Computed values

r2SCAN meta-GGA gives VGe (space group P213) an E_f of -0.26 eV/atom.
AMSET without the carriers' screening of phonons (r2SCAN's bands fitted to HSE06's, with spin-orbit coupling) gives Sb1 Sc1 Te3 (space group Pnma) an AMSET-calculated hole mobility μh at 600 K of 8 cm2/V·s, a peak thermoelectric power factor (PF) for holes calculated with AMSET at 600 K of 6.9 μW/(cm K²), a Seebeck coefficient calculated with AMSET at 600 K and a hole concentration of 10¹⁹ cm⁻³ of 413 μV/K, a figure of merit zT at 600 K and optimal hole doping, using an assumed value of κl of 0.32, a hole mobility μh at 600 K along the second-highest-mobility axis (AMSET) of 5 cm2/V·s and a hole POP scattering rate at 600 K (undoped crystal) of 226.1 per ps.
r2SCANh predicts that As1 Cd1 Sb1 (space group I2₁2₁2₁) has an E_f of -0.12 eV/atom.
r2SCAN meta-GGA gives Be12SiB6 (space group Pmm2) a magnetic moment per atom of 0.00 μ_B/atom.
Meep, on r2SCAN with the gap of HSE06 gives Ca1 Gd1 O7 Ta1 Ti1 (space group Imma) an extinction ratio of the wire grid at 193 nm of 36.1 dB and a WGP transmission T (λ = 193 nm) of 28 %.
phonons at Γ and the response to a field (r2SCAN) predicts that Cu4CdZnO8 (space group P2/c) has an ε_static as supplied to AMSET of 19.4 and an effective polar optical phonon energy ħω_po of 23 meV.
G₀W₀@r2SCAN predicts that Ga5 Lu1 Nd2 O12 (space group I-42d) (remark: 4f levels left out) has a minimum over k of Ec(k) − Ev(k) in r2SCAN-based G0W0 of 5.67 eV and a ΔEg (direct minus fundamental, G0W0 from r²SCAN) of 0.00 eV.
r2SCAN meta-GGA gives an Al2 N3 O1 P1(001) slab (space group P2₁/m) a surface energy of 1.44 J m⁻².
r2SCAN+rVV10 gives a B2 Se4 Zn1(010) slab (space group Pc) an ionization potential (IP) of 5.73 eV.
isotropic Eliashberg theory in r2SCAN gives C5 Ti8 (space group R-3m) a superconducting critical temperature Tc (isotropic Migdal–Eliashberg, r2SCAN) of 0.0 K.
HSE06 hybrid DFT gives As1 Cd1 P1 (space group I2₁2₁2₁) a theoretical E_gap of 1.17 eV.
HSE06 hybrid DFT predicts that O6 Sc1 Ta3 (space group P6₃22) has a magnetic moment per atom of 0.00 μ_B/atom.
r2SCAN meta-GGA predicts that W5Si9P (space group I4mm) has a mass density of 9.93 g/cm³, an energy above the lowest-energy combination of other phases of 55 meV atom⁻¹, a cohesive energy of 5.95 eV/atom and a density of states at the Fermi level of 0.11 per eV per atom.
r2SCAN meta-GGA predicts that Ga4 Hf1 Si1 Ta1 Zn1 (space group Pmm2) has a shear modulus of 97 GPa and a tensile modulus of 233 GPa.
r2SCAN+rVV10 predicts that ordered Sn₀.₇₅Ge₀.₂₅Te (space group R3m) has a volume of 31.2 Å^3/atom.
the Bethe-Salpeter equation (on r2SCAN's bands) predicts that 2H-CuScO₂ (space group P6₃/mmc) has an Eb^BSE (lowest singlet exciton) of 0.333 eV, a first bright exciton energy above S1 of 0.000 meV, an energy of the first non-dark singlet exciton relative to the lowest singlet of 0.000 meV, a total oscillator strength f_tot of the first bright exciton of 5.09 per nm³ and a f_osc (first bright exciton, optimal polarization) of 7.6 per nm³. In the lab, CuScO2 (R-3m) shows an exciton binding of 0.38 eV (the top of a reported range from 0.3 eV).
r2SCAN meta-GGA predicts that B6 Sc2 W1 (space group P6/mmm) has a magnetic moment per atom of 0.00 μ_B/atom.
Boltzmann equation in the hybrid HSE06 gives Al1 As2 K1 Mg1 (space group P2/m) (temperature: 300) a HSE06-BTE ⟨κl⟩ at room temperature of 4.34 W/m-K, a lowest directional lattice thermal conductivity at room temperature from the Boltzmann transport equation with HSE06 of 1.79 W/m-K, a highest-to-lowest directional ratio of lattice thermal conductivity κl at room temperature obtained by solving the BTE with HSE06 of 3.61, a phonon ⟨Γ/ω⟩ at room temperature (HSE06, BTE) of 1.15 % and a ratio of coherences' conductivity κC to total lattice thermal conductivity at room temperature (Boltzmann equation, HSE06) of 2.87 %.
r2SCAN+rVV10 gives Bi1 In1 S1 (space group C2/m) a bulk modulus of 19 GPa.
r2SCAN+rVV10 gives InGa3Se4 (space group P3m1) a mass density of 5.15 g/cm³, an energy above the lowest-energy combination of other phases of 19 meV atom⁻¹ and a cohesive energy of 3.46 eV/atom.
HSE06 hybrid DFT predicts that Al1 Cu1 Te2 (space group P-4m2) has a theoretical minimum direct energy gap of 1.64 eV and a theoretical electronic band gap Eg with SOC included of 1.42 eV. In experiments on Al1 Cu1 Te2 (chalcopyrite, I-42d), the band gap is 2.06 eV (300 K).
perturbation theory (r2SCAN) predicts that Bi8 Co9 Cu1 Sn2 Zr10 (space group P-4) (temperature: 900, bands: hse06, carriers: electrons, doping: 19) has an electronic contribution to the dielectric constant as entered in AMSET of 19.3.
isotropic Eliashberg theory in r2SCAN gives ScHfC2 (space group R-3m) a superconducting critical temperature Tc (isotropic Migdal–Eliashberg, r2SCAN) of 0.8 K.
HSE06 hybrid DFT gives Ti2O3F2 (space group C2/c) a theoretical E_gap of 4.21 eV.
r2SCAN meta-GGA gives C15 ThOs₂ a mass density of 17.87 g/cm³, an energy above the lowest-energy combination of other phases of 9 meV atom⁻¹, a cohesive energy of 7.64 eV/atom and a density of states at the Fermi level of 0.77 per eV per atom.
r2SCAN+rVV10 gives B2 S9 Se6 W6 (space group P31m) an E_f of -0.67 eV/atom.
HSE06 hybrid DFT gives CsMoBr4 (space group P2/m) a theoretical minimum direct energy gap of 2.63 eV.
r2SCAN meta-GGA gives Lu4 O12 Zr3 (space group P-1) a κL along the highest-κ direction at room temperature (r2SCAN, BTE) of 5.61 W/m-K and a r2SCAN-calculated κph/CLTE at room temperature of 0.81 MW/m.
r2SCAN+rVV10 predicts that K2TlBi3 (space group P-3m1) has a shear modulus of 9 GPa and a tensile modulus of 23 GPa.
r2SCAN+rVV10 predicts that an As2 Ge1 Zn1(110) slab (space group P-42c) has a surface energy of 0.83 J m⁻².
G₀W₀@r2SCAN gives SrMoO3 (space group Pm-3m) (start: r²SCAN) a quasiparticle renormalization factor Z at EF from G₀W₀ on top of r²SCAN of 0.62, a G0W0 band narrowing at the Fermi level (r2SCAN starting point) of 7 % and an occupied quasiparticle bandwidth from one-shot GW on r2SCAN of 1.93 eV.
r2SCAN meta-GGA predicts that Ag2 Ge1 O4 Ra1 (space group I222) has a theoretical E_gap of 0.62 eV.